First-principles data

Calculations on triclinic WCuO$_{4}$ with optB86b-vdW yield a cell volume per atom of 11.2 Å^3/atom. In experiments on it, the volume is 11.10 Å³/atom (diffraction). Calculations on CsSbS$_{2}$ (P2$_{1}$/c) with optB88-vdW yield a cell volume per atom of 32.7 Å^3/atom. In the lab, it shows a volume of 32.64 Å³/atom (diffraction).